First-principles data

| compound | space group | system | theory | remark | calculated VBM–CBM gap [eV] | lab value |
|---|---|---|---|---|---|---|
| ordered Mg0.6Zn0.4O | C2/m, No. 12 | (100)-oriented surface, film 4.4 angstroms in thickness | PBE+D3(BJ) | - | 0.00 | - |
| rutile hafnium dioxide | - | (001)-oriented surface, film 8.0 angstroms in thickness | HSE06@PBE | - | 4.79 | bulk HfO2 (amorphous): band gap 5.7 eV (electron energy loss spectroscopy) |
| InAl2Sb3 (indium aluminum antimonide) | I-4m2, No. 119 | (100)-oriented surface, film 8.9 angstroms in thickness | r²SCAN | - | 0.98 | - |
| chalcopyrite copper indium selenide | - | (110)-oriented surface, film 4.1 angstroms in thickness | HSEsol | - | 2.23 | bulk CuInSe2 (chalcopyrite, I-42d): band gap 1.04 eV (single crystal, 300 K, spectroscopic ellipsometry) |
| ordered W0.5Mo0.5O3 | Pmc21, No. 26 | - | PBE0@PBE | - | 3.63 | - |
| SrHfNb2O8 (strontium hafnium niobium oxide) | Cm, No. 8 | - | HSE06@PBE | - | 4.79 | - |
| AlB3As4 | P-43m | - | HSE06 | - | 1.57 | - |
| theta-aluminium oxide | - | (110)-oriented surface, film 8.6 angstroms in thickness | HSE06@PBE | - | 4.95 | bulk Al2O3 (θ, C2/m): band gap 7.4 eV |
| ordered Hf0.5Ti0.5Cl4 | P-1, No. 2 | - | HSE06 | - | 3.75 | - |
| GaAl2Sb3 | Imm2 | (100) surface, 8.7 Å film | PBEsol | - | 0.61 | - |
| WRuO4 (tungsten ruthenium oxide) | P-421m, No. 113 | (001)-oriented surface, film 17.0 angstroms in thickness | PBE | doubtful: the gap is so narrow that the bands may be crossed or inverted | 0.11 | - |
| KLaPdO3 (potassium lanthanum palladium oxide) | C2/m, No. 12 | - | PBE0@PBE | - | 2.83 | - |
| hexagonal SnNi3 | - | (0001)-oriented surface, film 6.3 angstroms in thickness | PBEsol | - | 0.00 | bulk SnNi3 (P63/mmc): band gap 0 eV (metallic, no gap) |
| Zr3VN4 (zirconium vanadium nitride) | Cmmm, No. 65 | - | HSE06 | - | 0.00 | - |
| GaAl3N4 | Pmn21 | (100) surface, 6.3 Å film | PBE0@PBE | - | 4.53 | Al0.75Ga0.25N (alloy, wurtzite, P63mc): band gap 5.25 eV (film, 300 K, deep-UV photoluminescence) |
| Mg4H2O5 | P-3m1, No. 164 | two-dimensional structure, layer count 2 | HSE06@PBE | - | 4.17 | - |
| VTaTe5Se3 | P1, No. 1 | - | TPSS | - | 0.00 | - |
| TiGeO4 | Cmmm, No. 65 | - | revPBE | - | 1.26 | - |
| Ta-V compound Ta4V | Fmmm, No. 69 | (010)-oriented surface, film 9.2 angstroms in thickness | PBE | - | 0.00 | - |
| Cu-In compound CuIn4 | Ccce, No. 68 | (110)-oriented surface, film 11.0 angstroms in thickness | r²SCAN+rVV10 | - | 0.00 | - |
| CsTlSnCl6 | F-43m | - | HSEsol | - | 3.83 | - |
| Sb2SeTe2 | R3m | sheet, 1 layer | HSE06@PBE | - | 1.18 | bulk Sb2SeTe2 (alloy, R-3m): band gap 0.42 eV (98 K, FTIR) |
| spinel CdAl2S4 | Fd-3m | - | LDA | - | 2.45 | CdAl2S4 (I-4): band gap 3.82 eV (single crystal, 295 K, transmittance and reflectance) |
| Mn3MgLiNaO8 | R3m, No. 160 | - | HSE03 | - | 3.08 | - |
| CdGeN2 | P3m1 | (11-20) surface, 9.8 Å film | PBEsol | doubtful: the gap is so narrow that the bands may be crossed or inverted | 0.12 | - |
| molybdenum monophosphide (MoP) | P-6m2, No. 187 | (11-20)-oriented surface, film 11.3 angstroms in thickness | PBE | - | 0.00 | bulk MoP (P-6m2): band gap 0 eV (a metal, no gap) |
| ordered In0.5Ga0.5Se | Cm, No. 8 | two-dimensional structure, 1 layer thick | PBE0@PBE | - | 3.06 | - |
| ordered GaP0.2As0.8 | R3m, No. 160 | (11-20)-oriented surface, film 8.1 angstroms in thickness | PBE | - | 1.11 | bulk GaP0.2As0.8 (alloy, F-43m): band gap 1.65 eV (300 K, direct, electroreflectance) |
| HoBi | Fm-3m | - | PBE | - | 0.00 | band gap 0 eV (metallic, no gap) |
| WNbS2Se2 | Cm, No. 8 | - | PBE+rVV10L | - | 0.00 | - |
| Sn2Pb2SO3 | - | two-dimensional structure | HSE06@PBE | - | 2.78 | - |
| Sb2Se2Te | R3m, No. 160 | two-dimensional structure, layer count 2 | LDA | - | 0.31 | - |